DFT results

Compound & Symmetry & Case & Theory & Remark & Result & expt. \\
\hline
GaRhLa & Pnma & - & PBE & - & density 8.19 g/cm³; energy above competing phases -55 meV/atom; cohesive energy 5.01 eV/atom; states at Fermi level 0.67 per eV per atom & - \\
Al$_2$InP$_3$ & P3m1 & - & an optimally tuned hybrid with spin-orbit coupling & - & theoretical band gap 2.09 eV & - \\
rhombohedral AsI$_3$ & - & - & r2SCAN+D4 & - & volume 39.6 Å³ per atom & volume = 40.19 Å³/atom (diffraction) \\
Na2CuAs & Cmcm & - & HSEsol & - & theoretical band gap 1.23 eV & - \\
Al$_2$Zn$_3$Sb$_2$Te$_3$ & Imm2 & - & r2SCAN+rVV10 & - & formation energy -0.41 eV per atom & - \\
Tl$_2$GeF$_6$ & P$\bar{3}$m1 & - & HSE06 & - & theoretical band gap 6.25 eV & - \\
inverse spinel CuGa2O4 & Imma & - & r2SCAN & - & formation energy -1.68 eV per atom & CuGa2O4 (Fd-3m): formation enthalpy = -1228 kJ/mol (298 K) \\
alpha-Li$_3$N & - & - & AFQMC on cohesion (with the RPA's size correction) & - & cohesive energy by AFQMC 2.88 eV per atom; share of the cohesive energy that comes from correlation 48 % & - \\
MoF3 & R-3c & - & r2SCAN & - & formation energy -2.60 eV per atom & - \\
chalcopyrite SnCdP$_2$ & - & - & r2SCAN & - & theoretical band gap 0.78 eV & band gap = 1.16 eV (chalcopyrite) \\
AuRbO & Pnma & - & r2SCAN+rVV10 & - & net magnetic moment 0.00 μB per atom & - \\
MgZn3Se4 & P-4m2 & - & an optimally tuned hybrid with spin-orbit coupling & - & theoretical band gap 3.36 eV & - \\
BaS$_2$ & C2/c & - & r2SCAN+rVV10 & - & net magnetic moment 0.00 μB per atom & - \\
Li3Sr2CaAs3 & P-6m2 & - & r2SCAN & - & formation energy -1.16 eV per atom & - \\
NaCs$_2$SbSe$_4$ & Fddd & - & r2SCAN+rVV10 & - & volume 37.7 Å³ per atom & - \\
clinopyroxene MgCaSi$_2$O$_6$ & - & spin polarization neglected & PBE & - & formation energy -2.91 eV per atom & MgCaSi2O6 (diopside, C2/c): formation enthalpy = -3206.2 kJ/mol (298 K) \\
NiZr$_3$Si$_3$ & C2/m & - & r2SCAN & - & bulk modulus 159 GPa; shear modulus 96 GPa; Young's modulus 240 GPa & - \\
LiCoAsO4 & Pc & - & PBE & - & theoretical least direct gap 0.89 eV & - \\
IrAu4Zn5 & P4/mmm & - & r2SCAN & - & volume 15.2 Å³ per atom & - \\
UTi2O6 & C2/m & - & r2SCAN+rVV10 & - & formation energy -3.49 eV per atom & formation enthalpy = -2978 kJ/mol (for the composition U₀.₉₇Ti₂.₀₃O₆, at 298 K, by oxide melt solution calorimetry) \\
Fe$_2$ZrSi$_2$ & I4/mmm & - & PBE & - & density 6.23 g/cm³; energy above competing phases 8 meV/atom; cohesive energy 5.69 eV/atom; states at Fermi level 0.72 per eV per atom & - \\
NiFeSi$_2$ & R3 & - & r2SCAN & the magnetic order is undecided & net magnetic moment 0.00 μB per atom & - \\
MnCoMgF$_6$ & C2/m & - & r2SCAN+U & - & density 3.90 g/cm³; energy above competing phases 9 meV/atom & - \\
Co$_3$La$_4$O$_{10}$ & I4/mmm & - & r2SCAN+U & - & formation energy -2.73 eV per atom & - \\